* orthorhombic SnSe (Pnma), +2.25% shear strain between [001] and [100]: GW (G₀W₀@PBE) computed Eg^dir 0.985 eV; vs experiment: unstrained SnSe (orthorhombic layered Pmcn, Pnma): smallest direct gap 1.05 eV (300 K, polarised white-light reflection/transmission)
* Cd2AsI (P3m1), +4.5% shear strain between [0001] and [1-100]: revPBE+D3 (remark: doubtful: the gap is so narrow that the bands may be crossed or inverted) computed Eg^dir 0.044 eV
* Rb5AgTe3 (P-62m): GLLB-SC computed Eg^dir 3.651 eV
* β-Cu2HgI4: r²SCAN+D3(BJ) computed Eg^dir 0.926 eV; vs experiment: Cu2HgI4 (I-42m): band gap 1.96 eV (film, optical measurement)
* SrTiO3 (Amm2): DFT (LDA) computed Eg^dir 2.465 eV; vs experiment: SrTiO3 (cubic perovskite, Pm-3m): smallest direct gap 3.77 eV (single crystal, 300 K, spectroscopic ellipsometry)
* CsPt2Se3 (R-3m), +1% biaxial strain in the (10-10) plane: DFT (LDA) computed Eg^dir 0.911 eV
* BeCl2 (P-3m1), +0.8% uniaxial strain along [1-100]: GW (G₀W₀@PBE) computed Eg^dir 8.520 eV
* cubic perovskite NaNbO3, on the lattice of NaWO3: DFT-PBE computed Eg^dir 2.412 eV; vs experiment: unstrained NaNbO3 (Pbcm): smallest direct gap 4.45 eV (295 K, spectroscopic ellipsometry)
* BiSbTe3 (C2/m): DFT-HSE06 computed Eg^dir 0.289 eV
* Mg4Zr2SnSiN8 (P1): HSE06@PBE computed Eg^dir 3.799 eV
* Sn2GeSiO8 (I-4), +1.6% biaxial strain in the (110) plane, other dimensions held: HSE06@PBE computed Eg^dir 3.039 eV
* CuAu-I ordered InGaAs2 (P-4m2): r²SCANh computed Eg^dir 0.811 eV; vs experiment: Ga0.5In0.5As (alloy, F-43m): band gap 0.72 eV (polycrystal, 300 K, direct, n = 5e16 to 2.5e18 cm-3, photoconductivity)
* SrPbHfTiO6 (Pmmm), +3% biaxial strain in the (001) plane, other dimensions held: DFT (LDA) computed Eg^dir 2.229 eV
* MoSeTe, sheet: DFT-r2SCAN computed Eg^dir 1.306 eV
* Zn4SSe3 (Cm): PBE0@PBE computed Eg^dir 3.263 eV
* Al4TeSe2S (P3m1), on the lattice of Ga4TeSe2S: HSEsol computed Eg^dir 2.137 eV
* Ta2NbVO10 (Pm): PBE+U computed Eg^dir 1.842 eV
* ordered Hf0.5Ti0.5O2 (Pmmm), +2.25% shear strain between [001] and [100]: DFT-r2SCAN computed Eg^dir 2.280 eV
* MgGeN2 (P3m1), +1% biaxial strain in the (0001) plane: DFT-HSE06 computed Eg^dir 1.325 eV; vs experiment: MgGeN2 (Pna21): band gap 4.28 eV (film, optical transmittance)
* NaLaHfSnO6 (I-4), +0.8% uniaxial strain along [110]: PBE0@PBE computed Eg^dir 6.910 eV
* TaNb2PO10 (Pm): DFT-r2SCAN computed Eg^dir 2.082 eV
* RbKPtI6 (F-43m): PW91 computed Eg^dir 0.445 eV
* YPS4 (I-4), on the lattice of InPS4: DFT-PBE computed Eg^dir 2.300 eV
* anatase-type SnO2 (I41/amd): DFT-PBE computed Eg^dir 2.206 eV; vs experiment: SnO2 (P42/mnm): band gap 3.7 eV (n-type)
* cubic BP: DFT-HSE06 computed Eg^dir 4.368 eV; vs experiment: BP (F-43m): smallest direct gap 4.25 eV (film, photo- and electroreflectance)
* 1T-SnSSe, -1.5% biaxial strain in the (0001) plane: GW (G₀W₀@LDA) computed Eg^dir 1.738 eV
* chalcopyrite MgSiN2, +1% uniaxial strain along [001]: DFT-PBE computed Eg^dir 3.726 eV; vs experiment: MgSiN2 (Pna21): smallest direct gap 6.35 eV (film, optical transmittance)
* TaSb2BiO10 (Amm2): DFT-PBE computed Eg^dir 1.123 eV
* NaNbS2 (P63/mmc): HSE06@PBE computed Eg^dir 1.898 eV
* RbKH4N2 (Pm), +1.5% uniaxial strain along [100]: DFT-PBEsol computed Eg^dir 2.312 eV
* SiS2 (P21/c), +1.5% biaxial strain in the (100) plane, other dimensions held: B3LYP computed Eg^dir 4.710 eV
* Sc4YN5 (C2/m): DFT-PBE (remark: doubtful: the gap is so narrow that the bands may be crossed or inverted) computed Eg^dir 0.797 eV